At the HSE12s level, trigonal NbMn₈Co₃ (P3m1) (remark: doubtful: the cell isn't fully relaxed) shows a net magnetization of 3.22 μ_B/atom. According to mBEEF, monoclinic MnIrO₄ (P2/m) (remark: doubtful) has a net magnetization of 0.35 μ_B/atom. At the GGA-PBEsol level, monoclinic AgSnZnMnSe₄ (C2) (uud spin arrangement) shows a net magnetization of 0.16 μ_B/atom. At the r²SCAN level, tetragonal CoNi₄ (I4/m) (applied [110]–[001] shear of +4.5%) shows a net magnetization of 0.95 μ_B/atom. At the GGA-PBEsol level, tetragonal TiNbO₄ (I4̄m2) (applied [100]–[001] shear of +2.25%) shows a net magnetization of 0.09 μ_B/atom. At the v2-sregTM level, cubic VTe₂ (Pa3̄) shows a net magnetization of 1.00 μ_B/atom. According to GGA-PBEsol, monoclinic Fe₃Mn₂Ni (C2/m) (9 GPa) has a net magnetization of 0.07 μ_B/atom. At the PBEsol+SOC level, H4Pb2CuO4Cl2 (P4mm) shows a net magnetization of 0.08 μ_B/atom. At the LDA level, hexagonal CrPdP (P6̄2m) (uud spin arrangement) shows a net magnetization of 0.32 μ_B/atom. At the GGA-PBEsol level, Co3Ni7 (Amm2) (-1% uniaxial strain along [100]) shows a net magnetization of 0.94 μ_B/atom. At the OFR2 level, tetragonal VMnPd₆ (P4/mmm) (10 GPa) shows a net magnetization of 0.57 μ_B/atom. At the r²SCAN level, trigonal TiW₂CrN₄ (P3m1) (P3m1 ordered phase, 4% dissimilar pairs) shows a net magnetization of 0.38 μ_B/atom. According to OFR2, B2 CoSi has a net magnetization of 0.35 μ_B/atom. At the AM05 level, tetragonal YFeTl₅ (I4/mmm) shows a net magnetization of 0.00 μ_B/atom. According to HSE, orthorhombic RuNb₂Cr₂N₅ (Imm2) has a net magnetization of 0.45 μ_B/atom. At the BLYP level, Co6In2SnSb (P-6m2) shows a net magnetization of 0.55 μ_B/atom. At the HISS level, tetragonal Ti₂MnPd₂CoAl₂ (P4̄m2) (remark: doubtful) shows a net magnetization of 0.24 μ_B/atom. According to r2SCAN+D3(BJ), trigonal VPt₂S₂Se₄ (P3̄m1) (magnetic moments reversed on every other (0001) plane) has a net magnetization of 0.00 μ_B/atom. At the GGA-PBE level, monoclinic W₆Mn₁₁C₅ (C2/m) shows a net magnetization of 0.09 μ_B/atom. At the LDA level, tetragonal Sr₂RuPbO₆ (P4/mmm) shows a net magnetization of 0.24 μ_B/atom. According to r2SCAN-L, Mn4Fe (I4/m) has a net magnetization of 1.30 μ_B/atom. According to GGA-PBEsol, tetragonal PtMn (P4/mmm) (uniaxial strain ∥ [100]: +1.5%) has a net magnetization of 0.00 μ_B/atom. At the WC level, trigonal Ni₂Co₃Ge (P3̄m1) shows a net magnetization of 0.68 μ_B/atom. At the HSE level, rhombohedral Cd₂CrAl₃O₈ (R3̄m) (applied [112̄0]–[0001] shear of +2.25%) shows a net magnetization of 0.21 μ_B/atom. At the GGA-PBEsol level, tetragonal Nb₃Fe₂Cu (P4/mmm) shows a net magnetization of 0.31 μ_B/atom. According to HSE, hexagonal Y₃FeAl₅ (P6̄2m) (remark: not the ground state) has a net magnetization of 0.31 μ_B/atom. According to PBEsol+SOC, trigonal Ba₂MnO₃ (P3̄m1) has a net magnetization of 0.83 μ_B/atom. According to GGA-PBEsol, Nb₆Co₇ mu phase (15 GPa) has a net magnetization of 0.01 μ_B/atom. According to LDA (VWN), Co3PtNi2 (P2/m) has a net magnetization of 1.12 μ_B/atom. When HfFe2 (Fd-3m) is measured, the saturation moment per atom is 1.12 μB (4.2 K, saturation magnetization). At the r2SCAN+SOC level, cubic HfFe₂ (Fd3̄m) shows a net magnetization of 1.17 μ_B/atom. According to GGA-PBEsol, rhombohedral FeNi₂Au (R3̄m) (-0.75% biaxial strain parallel to (0001)) has a net magnetization of 0.96 μ_B/atom. According to GGA-PBEsol, cubic MnIr₂Sn (Fm3̄m) (same cell size and shape as MnIr₂Ga) has a net magnetization of 1.20 μ_B/atom.